Computed values

| crystal | symmetry | case | functional | remark | result | experiment |
|---|---|---|---|---|---|---|
| FrRb2TaTe4 | P-42m | 67% unlike-species pairs, P222 ordering | optPBE-vdW | - | electron band mass 0.79 m0 | - |
| SnGeTe3 | P-31m | -3% biaxial strain in the (0001) plane | optB88-vdW | - | mean atomic volume 32.4 Å³ per atom | - |
| HfPo | Fm-3m | - | r2SCAN+SOC | - | mean atomic volume 27.1 Å³ per atom | HfPo (P63/mmc): volume = 23.95 Å³/atom (diffraction) |
| Ti5Rh3 | Im-3m | - | PET-OMat-S (machine-learned potential) | - | lowest zone-center optical phonon frequency (negative if imaginary) 121.5 1/cm | - |
| Ni8Cd | I4/mmm | - | PBEsol | - | near-Fermi-level density of states (DOS, window half-width ≈ 0.2 eV) 1.731 states/eV per atom; spin polarization P close to the Fermi level -74.81 %; G_H 83.94 GPa; Young's modulus (Voigt–Reuss–Hill average) 220.9 GPa; elastic constant C11 325.6 GPa; elastic constant C12 105.9 GPa | - |
| In4Al2NSb5 | Pm | - | MACE-MPA-0 (machine-learned potential) | - | lowest zone-center optical phonon frequency (negative if imaginary) 33.58 1/cm | - |
| HfTa2Zn3 | P4/mmm | - | HSEsol | without LO-TO splitting | highest Γ-point phonon frequency 223 1/cm | - |
| Ti4Pt5Al | P4/mmm | - | PET-OMat-S (machine-learned potential) | - | bulk modulus 185 GPa | - |
| Hf2TaGe6 | C222 | - | MACE-MPA-0 (machine-learned potential) | - | bulk modulus 148 GPa | - |
| Ti5RuFe4 | P4/mmm | +2.4% [110] uniaxial strain | BEEF-vdW | - | mean atomic volume 13.4 Å³ per atom | - |
| LuScNb2Si2 | Ima2 | - | HSE06 | - | near-Fermi-level density of states (DOS, window half-width ≈ 0.4 eV) 0.599 states/eV per atom | - |
| CdPb2ZnO4 | Imm2 | under an applied pressure of 7.5 GPa | HSE06 | doubtful | m_h* (harmonic average over directions) 0.868 m0 | - |
| TiNbCo4 | Pmma | - | PBEsol | - | near-Fermi-level density of states (DOS, window half-width ≈ 0.4 eV) 1.440 states/eV per atom; spin polarization P close to the Fermi level -6.36 %; largest local spin magnetic moment μ_spin 0.247 μ_B; relative energy vs. F-43m ordering 1.096 meV per atom | - |
| In2Al4P3Sb3 | P3m1 | - | r2SCAN | - | mean atomic volume 26.5 Å³ per atom | - |
| GdTe2 | P4/nmm | +1% [001] uniaxial strain | mBEEF | doubtful | near-Fermi-level density of states (DOS, window half-width ≈ 0.2 eV) 0.205 states/eV per atom | - |
| C22H12S2 | P21 | - | GW (G0W0@PBEsol) | - | theoretical minimum vertical band gap 2.986 eV | - |
| AgCu2O4 | Imma | -0.5% isotropic strain within the (010) plane | PBEsol | - | mean atomic volume 12.4 Å³ per atom | - |
| SiO2 | Imma | - | HSE06 | - | theoretical band gap 4.06 eV | SiO2 (P3221): optical gap = 8.5 eV (the onset of absorption, not the exciton's peak, at 80 K, by optical absorption, on a single crystal) |
| Pd5Mn2Sb | I4/mmm | - | PET-OMat-S (machine-learned potential) | not the ground state | G_H 39.29 GPa; Young's modulus (Voigt–Reuss–Hill average) 106.5 GPa; elastic constant C11 160.7 GPa; elastic constant C12 91.96 GPa; elastic constant C13 112.1 GPa; elastic constant C33 157.8 GPa | - |
| WTiNb2O8 | Cm | - | PBEsol | - | formation enthalpy -2.60 eV atom⁻¹ | - |
| Zr3In | P63/mmc | - | PBEsol | - | mean atomic volume 21.5 Å³ per atom | Zr3In (Pm-3m): volume = 22.18 Å³/atom (diffraction) |
| NbWGe | P4/nmm | - | PBEsol | - | near-Fermi-level density of states (DOS, window half-width ≈ 0.2 eV) 0.680 states/eV per atom | - |
| KLiSe | P4/nmm | - | MS2 | - | electron band mass 0.31 m0 | - |
| CsLaSn2O6 | P4/mmm | -1% uniaxial strain along [001] | r2SCAN | - | mean strain normal to the load axis 0.254 % | - |